First-principles data

Tersoff (force field) predicts that β-cristobalite SiO2 (space group I-42d) (+3% biaxial strain in the (110) plane) (remark: without LO-TO splitting) has a highest optical phonon frequency at Γ of 1208 cm⁻¹. In the lab, unstrained SiO2 (P42/mnm) shows a highest zone-centre phonon of 966.2 cm⁻¹ (Raman).

DFT-r2SCAN gives SrLi₂GeS₂Se₂ (space group C2, #5) (remark: without LO-TO splitting) a highest optical phonon frequency at Γ of 389 cm⁻¹.

PET-MAD-S 1.6 (machine-learned potential) predicts that Li₂PbGeS₃Se (space group Cm, #8) (remark: without LO-TO splitting) has a highest optical phonon frequency at Γ of 375 cm⁻¹.

DFT-PBEsol gives MoAlO₄ (space group Cmmm, #65) (remark: without LO-TO splitting) a highest optical phonon frequency at Γ of 845 cm⁻¹.

PET-OMat-S+D3(BJ) (machine-learned potential) gives InGa₃As₄ (space group P-43m, #215) (remark: without LO-TO splitting) a highest optical phonon frequency at Γ of 249 cm⁻¹.

DFT-PBEsol gives Sc₂PbTiO₆ (space group R3, #146) (biaxial ε_∥ = +1.2%, (0001) plane) (remark: without LO-TO splitting) a highest optical phonon frequency at Γ of 660 cm⁻¹.

DFT-r2SCAN predicts that Ti₂N₂S (space group P-3m1, #164) (remark: without LO-TO splitting) has a highest optical phonon frequency at Γ of 616 cm⁻¹.

MACE-MPA-0 (machine-learned potential) predicts that Hg₃Sn₂Se₂Te₃ (space group R3m, #160) (remark: without LO-TO splitting) has a highest optical phonon frequency at Γ of 128 cm⁻¹.

DFT-r2SCAN predicts that trigonal AgC₂N₃ (under uniaxial strain of +3% in the [1-100] direction) (remark: without LO-TO splitting) has a highest optical phonon frequency at Γ of 2388 cm⁻¹.

DFT-r2SCAN predicts that Au₂GeSSe₂ (space group Cmc2₁, #36) (remark: without LO-TO splitting) has a highest optical phonon frequency at Γ of 384 cm⁻¹.

HISS gives CrB-type ZrSi (biaxial ε_∥ = +1%, (010) plane) (remark: without LO-TO splitting) a highest optical phonon frequency at Γ of 397 cm⁻¹.

DFT-PBEsol gives FeAlO4 (space group P21/c) (on the lattice of RuAlO4) (remark: without LO-TO splitting) a highest optical phonon frequency at Γ of 684 cm⁻¹.

r2SCAN+D3(BJ) gives CsLi2BiBr6 (space group R-3) (remark: without LO-TO splitting) a highest optical phonon frequency at Γ of 254 cm⁻¹.

DFT-PBEsol predicts that Al2CO (space group R-3m) (remark: without LO-TO splitting) has a highest optical phonon frequency at Γ of 759 cm⁻¹.

DFT-PBEsol gives Ba₄SbCl₅ (space group Immm, #71) (remark: without LO-TO splitting) a highest optical phonon frequency at Γ of 178 cm⁻¹.

PET-OMat-S (machine-learned potential) gives MgWN2 (space group P63mc) (remark: without LO-TO splitting) a highest optical phonon frequency at Γ of 831 cm⁻¹.